[PET-OMAD-S+D3(BJ) (machine-learned potential)] rhombohedral Hg5SSe2Te2 (No. 160): mean atomic volume = 29.3 Å3/atom
[vdW-DF-cx] L10 FeNi (No. 123): mean atomic volume = 10.8 Å3/atom; vs measured: volume 11.49 Å³/atom (diffraction)
[PET-MAD-S 1.6 (machine-learned potential)] trigonal ZnSiN2 (No. 156): mean atomic volume = 10.4 Å3/atom
[GFN1-xTB (tight binding)] monoclinic Ga3AlAs2PSb (No. 6): mean atomic volume = 24.1 Å3/atom
[PBE] monoclinic Tl3AsSe2S (No. 8): mean atomic volume = 31.3 Å3/atom
[LDA] monoclinic ZnSnO3 (No. 12): mean atomic volume = 11.9 Å3/atom
[SevenNet-l3i5 (machine-learned potential)] cubic TeS3 (No. 229): mean atomic volume = 20.3 Å3/atom
[CHGNet 0.3.0+D3(BJ) (machine-learned potential)] rhombohedral CdCl2 (No. 166): mean atomic volume = 25.9 Å3/atom; vs measured: volume 24.94 Å³/atom (diffraction)